Simulation summary

zinc cyanamide [R$\bar{3}$m] by LDA → cell volume per atom 10.0 Å³/atom [lab value: ZnCN2 (I-42d): volume 13.16 Å³/atom (293 K, diffraction)]
Ga$_{3}$Al$_{2}$PAs$_{4}$ [R3m] by HSE06 → calculated band gap 1.90 eV
SrCaO2 [P4/nmm], 4 + 4 superlattice by revTPSS → enthalpy of formation -2.86 eV/atom
Ca$_{4}$AgZn [P4/mmm] by r2SCAN → cell volume per atom 30.5 Å³/atom
Ca$_{3}$Hf$_{2}$O$_{7}$ [I4/mmm] by revPBE0 → minimum optical phonon frequency ω$_{min}$ at the Γ point (imaginary modes negative) -141.2 cm⁻¹
barium zincate [P3$_{1}$21] by r²SCAN+D3(BJ) → static dielectric constant ε$_{0}$ 13.2
tetragonal BeLiAgGeS4 [I-4] by GW (G₀W₀@r²SCAN) → calculated band gap 2.84 eV
copper indium telluride [R3m] by LDA (remark: doubtful: it includes the strain energy of another functional's geometry) → enthalpy of formation -0.16 eV/atom [lab value: CuInTe2 (I-42d): formation enthalpy -107.1 kJ/mol, or -0.2775 eV/atom]
ZnCdSn2P3As [P1], +2% biaxial strain in the (001) plane by MACE-MPA-0 (machine-learned potential) → energy relative to the unstrained structure 4.227 meV per atom, mean in-plane stress (negative in compression) 1.336 GPa
MgZn$_{6}$Se$_{5}$Te$_{2}$ [R3m] by MACE-MPA-0 (machine-learned potential) → G$_{H}$ 20.28 GPa, Young's modulus E in the Hill approximation 53.31 GPa, elastic stiffness constant C$_{11}$ 78.82 GPa, elastic stiffness constant C$_{12}$ 33.17 GPa, elastic stiffness constant C$_{13}$ 27.38 GPa, elastic stiffness constant C$_{33}$ 97.43 GPa
AsGaO2S [P4mm] by vdW-DF2 → enthalpy of formation -1.08 eV/atom
Li$_{2}$GaScO$_{4}$ [I$\bar{4}$] by HSEsol → calculated min. direct gap 6.179 eV, G$_{H}$ 35.59 GPa, Young's modulus E in the Hill approximation 94.08 GPa, elastic stiffness constant C$_{11}$ 100.2 GPa, elastic stiffness constant C$_{12}$ 73.19 GPa, elastic stiffness constant C$_{13}$ 80.14 GPa
Ca$_{2}$SSe [R$\bar{3}$m], +0.75% [0001] uniaxial strain by DD-PBE0 → calculated min. direct gap 4.206 eV
HfGe2 [Cmcm], -0.75% biaxial strain in the (001) plane by HISS → mean density of states in a window of roughly ±0.2 eV centred on E$_{F}$ 0.250 states/eV per atom, energy relative to the unstrained structure 1.504 meV per atom, mean in-plane stress (negative in compression) -1.713 GPa
NbRu$_{2}$Mn [Fm$\bar{3}$m] by PET-OMat-S (machine-learned potential) → cell volume per atom 15.0 Å³/atom
Mg$_{2}$Y$_{3}$Sc [P4/mmm] by PET-OMAD-S (machine-learned potential) → elastic stiffness constant C$_{44}$ 38.22 GPa, ν$_{H}$ 0.324, polycrystalline longitudinal elastic wave velocity v$_{l}$ 4.134 km/s, transverse elastic wave velocity in the polycrystal 2.111 km/s, Debye temperature Θ$_{D}$ from the average sound velocity 235.1 K
ZrMo$_{3}$CN$_{3}$ [P3m1] by HSE06 → mean density of states in a window of roughly ±0.2 eV centred on E$_{F}$ 0.304 states/eV per atom
zincblende cadmium sulfide [F$\bar{4}$3m], +0.8% [111] uniaxial strain by DD-r²SCANH → calculated band gap 2.59 eV [lab value: unstrained CdS (F-43m): band gap 2.5 eV]
Pt$_{5}$ZnAl$_{2}$ [Cmmm] by LDA → mean density of states in a window of roughly ±0.2 eV centred on E$_{F}$ 0.167 states/eV per atom
InAl$_{3}$P$_{2}$Sb$_{2}$ [Cm], sheared by +0.75% between the [010] and [001] axes by r2SCAN (remark: without LO-TO splitting) → highest Γ-point phonon frequency 390 cm⁻¹
Y$_{2}$Ni$_{3}$P$_{4}$ [P$\bar{4}$m2] by LDA → mean density of states in a window of roughly ±0.2 eV centred on E$_{F}$ 0.304 states/eV per atom
InAl$_{2}$N$_{3}$ [Imm2], +0.5% biaxial strain parallel to (010) by GLLB-SC → calculated band gap 3.12 eV
NiAs-type barium oxide [P6$_{3}$/mmc] by r2SCAN (remark: without LO-TO splitting) → highest Γ-point phonon frequency 432 cm⁻¹ [lab value: BaO (Fm-3m): highest zone-centre phonon 146 cm⁻¹ (infrared TO mode)]
Ta2VN3 [P-62c] by OFR2 → cell volume per atom 10.7 Å³/atom